geikielite (MgTiO$_{3}$) in R-3, no. 148 by PET-OMat-S (machine-learned potential) -> bulk modulus 159 GPa [experiment: bulk modulus = 161 GPa (single crystal, high-pressure single-crystal X-ray diffraction)]
hexagonal WN$_{2}$ in P6$_{3}$/mmc, no. 194, -1.2% uniaxial strain along [0001] by PBE -> static dielectric constant 14.2
MgO in Fm-3m, +3% uniaxial strain along [111], other dimensions held by WC -> hole mass (harmonic mean over directions) 0.847 m_e
EuRe6Fe6 in Immm by PBE+U -> magnetic moment 0.39 μB/atom
NaNO2 in Imm2 by PBE+D4 -> volume 13.6 Å³/atom [experiment: volume = 13.92 Å³/atom (diffraction)]
AlGaAs2 in P3m1, on the lattice of AlGaP2 by HSE06@PBE -> calculated band gap 1.89 eV
Mg2PdAg in P4/mmm, +1.2% biaxial strain in the (110) plane by PET-OMat-S (machine-learned potential) -> energy relative to the unstrained cell 1.919 meV/atom, mean in-plane stress, positive in tension 1.437 GPa
rhombohedral MnCoSn$_{2}$O$_{6}$ in R3, no. 146, -1.2% biaxial strain in the (0001) plane by PBEsol -> magnetic moment 0.19 μB/atom
rhombohedral In$_{2}$GaAlO$_{6}$ in R3, no. 146 by r2SCAN -> formation energy -2.22 eV/atom
orthorhombic YBi$_{2}$ in Cmce, no. 64, +1.8% shear strain between [001] and [100] by PBE -> mean distance to the nearest neighbour 3.186 Å, shortest distance from Y to its first shell of neighbours 3.233 Å, longest distance from Y to its first shell of neighbours 3.503 Å
cubic ZrO$_{2}$ by MACE-MPA-0 (machine-learned potential) -> volume 11.4 Å³/atom [experiment: volume = 10.99 Å³/atom (diffraction)]
MgSnP2 in Ima2 by PBE+D3 -> volume 28.7 Å³/atom
InGaN2 in P3m1, +2% biaxial strain in the (0001) plane by SevenNet-l3i5 (machine-learned potential) -> lowest optical phonon at the zone centre (negative if imaginary) 110.6 cm⁻¹
TiNbN2 in P4/mmm, +1.5% biaxial strain in the (001) plane, other dimensions held by PBEsol -> density of states within about 0.2 eV of the Fermi level 0.481 states/eV per atom, mean Fermi velocity 7.610 10⁵ m/s, energy relative to the unstrained cell 10.44 meV/atom, mean in-plane stress, positive in tension 11.05 GPa
orthorhombic Y$_{3}$MnB$_{7}$ in Cmcm, no. 63 by PBEsol -> magnetic moment 0.01 μB/atom
rock-salt LiH, +2% biaxial strain in the (001) plane, other dimensions held by PBEsol -> lowest optical phonon at the zone centre (negative if imaginary) 546.7 cm⁻¹, mean electronic relative permittivity 4.614, long-wavelength refractive index (mean over directions) 2.148, birefringence (extraordinary less ordinary index) -0.040 [experiment: unstrained LiH (Fm-3m): refractive index = 1.9 (prism indices at 436-589 nm extrapolated to infinite wavelength); unstrained LiH (NaCl type, Fm-3m): electronic permittivity = 3.6 (infrared reflectivity oscillator fit)]
TaWGe in P3m1 by PBE -> calculated band gap 0.00 eV
tetragonal Sr$_{2}$HfTiO$_{6}$ in P4/mmm, no. 123 by SevenNet-l3i5+D3(BJ) (machine-learned potential) -> formation energy -3.33 eV/atom
trigonal LiBS$_{2}$ in P3m1, no. 156, -2% uniaxial strain along [0001] by PBEsol -> hole mass (harmonic mean over directions) 0.901 m_e
tetragonal perovskite KNbO$_{3}$ by PBEsol+D3(BJ) (remark: without LO-TO splitting) -> highest zone-center phonon 578 cm-1 [experiment: KNbO3 (orthorhombic perovskite, Amm2): highest zone-centre phonon = 602 cm⁻¹ (ceramic, 300 K, Raman scattering)]
BaGa2ZrO6 in R32 by PBEsol -> volume 11.6 Å³/atom
cubic Lu$_{2}$Si$_{2}$O$_{7}$ in Fd-3m, no. 227, +1% uniaxial strain along [110] by MS2 (remark: doubtful: the k-points may have missed a band edge, or a crossing of bands) -> electron effective mass 1.77 m_e
rhombohedral LaSc$_{2}$LuO$_{6}$ in R32, no. 155 by PBE -> hole mass (harmonic mean over directions) 0.812 m_e
NbMo7N8 in P3m1, -3% uniaxial strain along [0001], other dimensions held by PBEsol -> density of states within about 0.4 eV of the Fermi level 0.409 states/eV per atom, energy relative to the unstrained cell 23.35 meV/atom, uniaxial stress, positive in tension -25.82 GPa
LaFeAl2O6 in I-42m by WC (remark: not the ground state) -> hole mass (harmonic mean over directions) 0.911 m_e, largest spin moment on one atom 4.017 μB
CoNiZn2O4 in C2/m by PBE+U -> lattice constant a 19.95 Å, lattice constant b 3.038 Å, lattice constant c 5.254 Å, β of the conventional cell 95.10 °
orthorhombic MoAg in Cmmm, no. 65 by PBEsol -> formation energy 0.46 eV/atom
Nb$_{2}$CAs MAX phase, +2.4% biaxial strain in the (0001) plane, other dimensions held by WC -> calculated band gap 0.00 eV [experiment: unstrained Nb2CAs (P63/mmc): band gap = 0 eV (a metal, no gap)]
rock-salt YAs in Fm-3m by PBEsol -> density of states within about 0.2 eV of the Fermi level 0.117 states/eV per atom, shear modulus (Hill average) 54.34 GPa, Young's modulus (Hill average) 133.8 GPa, elastic constant C11 200.3 GPa, elastic constant C12 24.02 GPa, elastic constant C44 38.90 GPa
monoclinic Zn$_{2}$As$_{2}$O$_{7}$ in C2/m, no. 12 by CHGNet 0.3.0 (machine-learned potential) -> volume 12.4 Å³/atom [experiment: Zn2As2O7 (C2/c): volume = 12.13 Å³/atom (240 K, diffraction)]
orthorhombic Nb$_{2}$CuAl in Pmmm, no. 47, +1% biaxial strain in the (001) plane, other dimensions held by BLYP (remark: doubtful) -> mean Fermi velocity 3.368 10⁵ m/s
trigonal Sc$_{2}$InN$_{3}$ in P-3m1, no. 164 by LDA -> hole mass (harmonic mean over directions) 0.399 m_e